Within PBEsol, MgRh5 (R32) is found to have a volume of 14 Å³ per atom.
Within optPBE-vdW, LaPt2Ag2 (Fmmm) is found to have a volume of 22 Å³ per atom.
Within PBEsol, NaSrP (P-62m) is found to have a volume of 25 Å³ per atom.
YGaN2 (P2/m) was studied in r2SCAN, where its volume equals 12 Å³ per atom.
Within PET-OMat-S+D3(BJ) (machine-learned potential), YScIn2N4 (P2/m) (-1.2% biaxial strain in the (001) plane) is found to have a volume of 13 Å³ per atom.
cassiterite (tin dioxide) (at 15 GPa) was studied in PET-OMat-S (machine-learned potential), where its volume equals 12 Å³ per atom. Experiment gives SnO2 (P42/mnm) at ambient pressure a volume of 11.92 Å³/atom (diffraction).
Within r2SCAN+D3(BJ)-ATM, Y3Zn2Ga (P4/mmm) is found to have a volume of 22 Å³ per atom.
Within r2SCAN, AlB2-type scandium diboride (P6/mmm) (+1.6% biaxial strain in the (0001) plane) is found to have a volume of 10 Å³ per atom. Experimentally, unstrained ScB2 (P6/mmm) has a volume of 10.08 Å³/atom (diffraction).